DFT (r2SCAN) run on Ag3VSe4 [P-43m], neutral vanadium-on-Ag antisite, supercell size: 32 atoms finished: total spin magnetic moment of the cell = 4 μ_B, maximum atom-resolved spin moment = 1.815 μ_B
DFT (r2SCAN) run on Rb2KTeH [P4/mmm], neutral vacant Te site, supercell size: 40 atoms, reference: pure elements finished: E_f = 4.60 eV
hybrid DFT (HSE06) run on YNi3AlB [P6/mmm] finished: electronic DOS in a window of about ±0.4 eV centered on the Fermi energy = 0.434 states/eV per atom
hybrid DFT (HSE06) run on Mg3Au2In (110) surface [P4/mmm], 9.4-Å-thick slab finished: electronic DOS in a window of about ±0.2 eV centered on the Fermi energy = 0.313 states/eV per atom
PET-OMAD-S (machine-learned potential) run on BaMg2AuAg [I4mm] finished: enthalpy of formation = -0.39 eV/atom
SOGGA run on RhNiSi2 [P4mm] finished: electronic DOS in a window of about ±0.4 eV centered on the Fermi energy = 0.393 states/eV per atom
PET-OMAD-S (machine-learned potential) run on KAuI4 [P21/c], (001) surface, 6.8 Å film finished: surface energy σ = 0.09 J m-2
DFT (r2SCAN) run on Ti3Ta2NbGeSi2 [Amm2] finished: transverse wave speed cT in a polycrystalline solid = 3.332 km s⁻¹, Debye temperature from elastic wave velocities = 439.3 K
AM05 run on Ti4C3Ge MAX phase (remark: doubtful: it includes the strain energy of another functional's geometry) finished: enthalpy of formation = -0.95 eV/atom
DFT (PBEsol) run on CrFe5Ni6 (100) surface [C2/m], 12.1-Å-thick slab (remark: doubtful) finished: total magnetic moment per atom = 1.10 μ_B/atom
MACE-MPA-0 (machine-learned potential) run on Sr2Cu3S4O [Imm2] (remark: doubtful: the cell and its end members may not have kept one structure) finished: formation energy referenced to the Immm phases of Sr2Cu3O5 and Sr2Cu3S5 = 72.59 meV atom⁻¹
DFT-LDA run on Pd3Se2 [Cmcm], (100) surface, 7.1 Å film (remark: doubtful) finished: electronic DOS in a window of about ±0.2 eV centered on the Fermi energy = 0.540 states/eV per atom
HSE06+D3(BJ) run on paraelectric SbSI [Pnma], Cd on the Sb site, 1 out of 8 (remark: doubtful: the run may have ended in a false, metastable or unconverged electronic or spin state) finished: calculated width of the largest electronic gap close to EF = 2.099 eV, calculated highest occupied to lowest unoccupied eigenvalue gap = 0.000 eV [expt.: undoped SbSI (Pnma): band gap 1.88 eV]
MS-B86bl run on Sc4InGaN2 [P-6m2], Se substituting for N, 1 in 8 finished: electronic DOS in a window of about ±0.4 eV centered on the Fermi energy = 0.460 states/eV per atom
optB88-vdW run on Zr5Ru [C2/m], (100) surface, 10.2 Å film finished: electronic DOS in a window of about ±0.2 eV centered on the Fermi energy = 1.351 states/eV per atom
r2SCAN+D3(BJ) run on Sn4PtS5Se5 [Cm], nanosheet, 1L nanosheet (remark: doubtful) finished: CBM depth below vacuum = 4.94 eV